Compound  Space group  Case  Theory  Remark  Result  experimental value
Mn-Ir compound MnIr₃  I4/mmm, tetragonal  spins parallel  v2-sregTM  -  density of states within about 0.4 eV of the Fermi level 0.919 states/eV per atom; spin polarisation near the Fermi level 24.26 %; largest spin moment on one atom 2.609 μB  -
CrBr2  C2/m  -  PBE0-1/3  -  largest spin moment on one atom 3.735 μB  -
uranium cobalt germanide UCo₂Ge₂  I4/mmm, tetragonal  +1.6% biaxial strain in the (001) plane  SevenNet-l3i5 (machine-learned potential)  -  volume 15.9 Å³ per atom  unstrained UCo2Ge2 (I4/mmm): volume = 15.81 Å³/atom (diffraction)
Mn3CuPtNi7  Pmmm  -  PBEsol+DMFT  -  largest lasting moment of a d shell in the paramagnet 3.511 μB; largest instantaneous moment of a d shell 3.676 μB  -
cubic AlPt₃  -  +1% biaxial strain in the (111) plane  LDA  -  density of states within about 0.2 eV of the Fermi level 0.683 states/eV per atom; mean Fermi velocity 3.803 10⁵ m/s  -
tungsten niobium aluminum nitride W₃NbAl₂N₂  P3m1, trigonal  -  PET-MAD-S 1.6 (machine-learned potential)  -  shear modulus (Hill average) 126.5 GPa; Young's modulus (Hill average) 319.0 GPa; elastic constant C11 362.5 GPa; elastic constant C12 163.3 GPa; elastic constant C13 122.4 GPa; elastic constant C33 467.8 GPa  -
Hf-Pd-Pt-Al compound HfPdPtAl  F4̄3m, cubic  -  MACE-MPA-0 (machine-learned potential)  -  elastic constant C11 152.2 GPa; elastic constant C12 169.7 GPa; elastic constant C44 11.09 GPa  -
Rb₂CsI₃Br₆  C2/m, monoclinic  -  rSCAN  doubtful: it includes the strain energy of another functional's geometry  formation energy -1.20 eV per atom  -